* RuSiTi (Pnma, no. 62): PET-MAD-S 1.6 (machine-learned potential) average volume per atom 14.4 Å³/atom [expt.: RuSiTi (Ima2): volume = 14.16 Å³/atom (diffraction)]
* AgBaPdSr (F-43m, no. 216): PBEsol average volume per atom 27.9 Å³/atom
* GaGe2Y2 (C2/m, no. 12): HSE06 average volume per atom 21.5 Å³/atom
* Li2Ta5NbO16 (Pc): r2SCAN average volume per atom 11.4 Å³/atom
* MoTa4V (I4/mmm, no. 139): HISS average volume per atom 16.8 Å³/atom
* Ca2Cu3Ga (P6_3/mmc, no. 194): PBEsol average volume per atom 17.2 Å³/atom
* Al4NiPtRu2 (P4mm, no. 99): r2SCAN average volume per atom 13.2 Å³/atom
* AlGa3In2N6 (Pm, no. 6): PBEsol average volume per atom 12.4 Å³/atom
* FeNi (P2/m, no. 10): PBEsol average volume per atom 10.8 Å³/atom [expt.: FeNi (P4/mmm): volume = 11.49 Å³/atom (diffraction)]
* AgCl3Rb (C2/c, no. 15): r2SCAN average volume per atom 29.8 Å³/atom
* Mg4ScTi3Rh4Pt4 (P-42m): PET-OMAD-S (machine-learned potential) average volume per atom 15.0 Å³/atom
* Cs2KRbTe6 (Cm, no. 8): vdW-DF-cx average volume per atom 41.3 Å³/atom
* Ag4Zn4In3Ga (P3m1): PBEsol average volume per atom 17.9 Å³/atom
* ordered Zr0.75Ti0.25O2 (Cm, no. 8): rigid-ion Morse (force field) average volume per atom 14.4 Å³/atom
* VNi5 (C2/m): SevenNet-0 (machine-learned potential) average volume per atom 10.9 Å³/atom
* Ti2W2Ru6CoNi5 (I-42m): PBEsol average volume per atom 12.6 Å³/atom